Calculated properties

## InAlP2 (P-4m2, tetragonal), +1.5% biaxial strain parallel to (100)
DFT-PBEsol results
remark: doubtful
average electronic part of the relative permittivity: 9.687
n_avg (long-wavelength limit, mean over directions): 3.112
expt.: InAlP2 (alloy, F-43m): refractive index 2.9251 (film, at 1735.21 nm, spectroscopic ellipsometry at 1.735 µm)

## K2AuBi (Cmcm)
r²SCAN+D3(BJ) results
average electronic part of the relative permittivity: 8.099
n_avg (long-wavelength limit, mean over directions): 2.846